First-principles data

* Cu3Pt (space group Pmmm): PET-OMat-S (machine-learned potential) formation energy -0.10 eV per atom; vs observed: Cu3Pt (Pm-3m): formation enthalpy = -43.19 kJ/mol (powder, direct synthesis calorimetry)
* SnTiPbSrO6 (space group Pmmm): PW91 formation energy -2.32 eV per atom
* murdochite-type MnNi6O8 (space group Fm-3m): SCAN (remark: not the ground state; doubtful: it includes the strain energy of another functional's geometry) formation energy -1.47 eV per atom
* tungsten carbide (space group P63mc): r2SCAN formation energy 0.41 eV per atom; vs observed: WC (hexagonal, P-6m2): formation enthalpy = -38.1 kJ/mol (298 K, error above 10%)
* SnSiGe2 (space group P3m1): r2SCAN (remark: doubtful: it includes the strain energy of another functional's geometry) formation energy 0.11 eV per atom
* MoWTi2Te8 (space group P-6m2): optB88-vdW (remark: doubtful: it includes the strain energy of another functional's geometry) formation energy -0.34 eV per atom
* ZrHfN2 (space group Pmmn): PET-OMat-S (machine-learned potential) formation energy -1.82 eV per atom
* AlScSb2 (space group R3m): PET-OMat-S (machine-learned potential) formation energy -0.25 eV per atom